When In4N2AsSb in Pmm2 is calculated with vdW-DF, the formation energy from the elements is 0.12 eV/atom. We ran DFT-r2SCAN on Pb2CdSnS4 in R-3m (on the lattice of Pb2CdSnSe4) and found that its calculated minimum direct energy gap is 0.846 eV. We ran DFT-PBEsol on AlGaS2Se in Cm and found that its conduction-band effective mass is 0.22 m_0. When In3AlNPAs2 in Amm2 is calculated with DFT-r2SCAN, the density of states within about 0.4 eV of the Fermi energy is 0.124 states/eV per atom and the mixing energy relative to Al4NPAs2 and In4NPAs2 in the Amm2 structure is 75.54 meV/atom. We ran DFT-r2SCAN on WRuP2 in P6_3/mmc and found that its D_calc is 10.07 g/cm3, its average nearest-neighbour interatomic distance is 2.416 angstrom, its cell parameter a is 3.336 angstrom, its c-axis length is 11.87 angstrom and its mean Ru-site bond distance (CN = 6) is 2.402 angstrom. When FeRuBaO6 in P312 is calculated with DFT (LDA) (remark: doubtful), the formation energy from the elements is -2.02 eV/atom. When HgMnSr2O2Se2 in Cm is calculated with N12, the magnetic moment is 0.00 μB per atom. Measurements on CdSiP2 (I-42d) find a thermal conductivity of 13.6 W/(m K) (295 K) and a thermal conductivity of 13.6 W/(m K) (chalcopyrite, single crystal). When CdSiP2 in I-42d is calculated with DFT-r2SCAN, the softest optical mode frequency at q = 0 (negative if unstable) is 69.37 cm-1, the lattice thermal conductivity at room temperature, averaged over x, y and z is 12.87 W m⁻¹ K⁻¹, the lattice thermal conductivity κ⊥ (normal to c) at room temperature is 13.21 W m⁻¹ K⁻¹, the lattice thermal conductivity parallel to c (300 K) is 12.19 W m⁻¹ K⁻¹ and the κl,avg (300 K, no isotope scattering) is 13.25 W m⁻¹ K⁻¹. When Cu2O in P43212 is calculated with DFT-r2SCAN, the total-energy difference E − E_Pn-3m is 143.4 meV/atom and the density of states within about 0.4 eV of the Fermi energy is 0.045 states/eV per atom. We ran DFT-PBEsol on AlTi4AsN2 in P-6m2 and found that its resistivity ρ at 300 K is 38.1 μΩ cm. We ran PBEsol+DMFT on Sr2MnSnO6 in I4/m (+1.2% biaxial strain in the (001) plane) and found that its long-time d-shell moment in the paramagnet (maximum over sites) is 2.982 μ_B and its maximum equal-time d-shell moment is 3.179 μ_B. We ran vdW-DF-cx on AuPdO2 in C2/m and found that its density of states within about 0.2 eV of the Fermi energy is 0.261 states/eV per atom. When AlKS2 in Ama2 is calculated with DFT-HSE06, the maximum phonon frequency at Γ (simulation cell) is 543.2 cm-1. We ran DD-RSH-CAM on TaRbSCl4 in C2 and found that its calculated Eg is 4.76 eV. When O3-MoLiO2 (under 4 GPa) is calculated with DFT-r2SCAN, the volume is 8.7 Å³/atom. We ran r²SCAN+D3(BJ)-ATM on MgP2O6 in P-31m (remark: without LO-TO splitting) and found that its highest Γ-point phonon frequency is 912 cm-1.